Compound, Space group, Case, Theory, Remark, Result, expt.
orthorhombic molybdenum borocarbide, No. 63, -, linear response in r2SCAN, -, e-ph coupling parameter λ from the r²SCAN meta-GGA 0.98, -
orthorhombic LiCo₃Ga₄, No. 47, -, r²SCAN, -, formation energy per atom -0.2 eV/atom, -
ThRe2Al2B, P4/mmm, -, r²SCAN, -, net magnetic moment μ 0.0 μB/atom, -
pyrochlore gadolinium hafnate, -, -, Slack's formula on r2SCAN's elastic constants, -, κ_lat at room temperature from Slack's equation 9.6 W m-1 K-1, "thermal conductivity = 1.8 W/(m K) (polycrystal, 295 K)"
Pr3Nd2N4, P-3m1, -, r²SCAN, -, second-largest principal plasma energy ħω_p as a fraction of the largest 1; solar absorptivity of a planar surface 62 %; daylight transmittance at a film thickness of 10 nm 69 %; −ε_1/ε_2 at 633 nm 0.00; R(633 nm) 16 %; difference in %R between polarizations (λ = 633 nm) 4 points, -
tetragonal TaCo₂Al₅, No. 139, "(101) face, without spin polarization", r²SCAN, -, work function 4.6 eV, -
CaZn2As2, P-3m1, -, strained cells' stresses (r2SCAN), -, longitudinal (P-wave) modulus fed into AMSET 120 GPa, -
monoclinic Ba₂MgCoV₂F₁₄, No. 15, temperature: 300, "Boltzmann equation in PET-OMat, on a structure that the potential relaxed and DFT didn't", -, "average phonon linewidth-to-frequency ratio at room temperature from the Boltzmann transport equation with a machine-learned interatomic potential 7.34 %; off-diagonal share of the lattice thermal conductivity at room temperature in an MLIP-based BTE calculation 58.85 %; Γ_4ph/Γ_total of heat-carrying modes (300 K, BTE, ML potential) 11.2 %; MFP below which phonons contribute 50% of κ_lat at room temperature (ML potential, BTE) 3.0 nm", -
sillenite bismuth silicon oxide, -, -, r2SCAN+rVV10, -, formation energy per atom -1.5 eV/atom, -
monoclinic Mn₃Sn(PO₄)₄, No. 6, -, r²SCAN, -, ΔE (1st peak − 1st inflection point) 0.8 eV, -
Mg2Cd3TeS4, Cmc21, -, HISS, -, band gap calculated with HISS 2.92 eV; theoretical excess of the smallest direct bandgap over the fundamental bandgap at the HISS level 0.02 eV, -
rhombohedral GaSn₂Bi, No. 160, -, r2SCAN+rVV10, -, width of the spectral range with hyperbolic behavior 0.00 eV; C*_ab 8; CIE 1976 lightness (L*) 70; a* 3; b* -8; solar absorptivity of a planar surface 53 %, -
rhombohedral Lu₆TeO₁₂, No. 148, -, r²SCAN, -, average volume per atom 13 Å³ per atom, -
tetragonal KAg₂AsO₄, No. 121, -, r2SCAN+rVV10, -, calculated density 5.46 g/cm3; E_hull (compound itself excluded from the hull) -18 meV atom⁻¹; E_coh 3.87 eV/atom, -
triclinic Ni₆O₇, No. 2, -, r2SCAN+U, -, net magnetic moment μ 0.0 μB/atom, -
monoclinic AgCdInSe₃, No. 8, -, r2SCAN+rVV10, -, blueshift of the highest-frequency Raman-active mode under 1% linear compression 8.83 cm-1, -
orthorhombic CaPb₃Te₄, No. 65, -, phonons at Γ and the response to a field (r2SCAN+rVV10), -, ε_s (AMSET input) 84.3; ħω_po 14 meV, -
Li2CuCoO4, Imma, -, r²SCAN, -, calculated density 5.06 g/cm3; E_hull (compound itself excluded from the hull) 7 meV atom⁻¹; E_coh 4.38 eV/atom, -
cubic Mn₂VAl, No. 225, -, r²SCAN, -, average volume per atom 14 Å³ per atom, -
monoclinic Tl₂CuAsO₄, No. 4, -, r2SCAN+U+rVV10, -, net magnetic moment μ 0.0 μB/atom, -
marcasite-type ruthenium ditelluride, No. 58, (110) face, r²SCAN, -, surface energy γ 1.1 J/m^2, -
Ba2CaWO6, I4/m, -, r2SCAN+rVV10, -, average volume per atom 15 Å³ per atom, volume = 14.81 Å³/atom (diffraction)
orthorhombic Pd₄Au₃, No. 71, -, "Meep, on r2SCAN", -, polarization extinction ratio (PER) of the wire grid at 365 nm 23.1 dB; WGP transmittance at 365 nm 66 %, -
tetragonal TlHo₅Te₄, No. 87, -, r²SCAN, 4f moments left out, net magnetic moment μ 0.0 μB/atom, -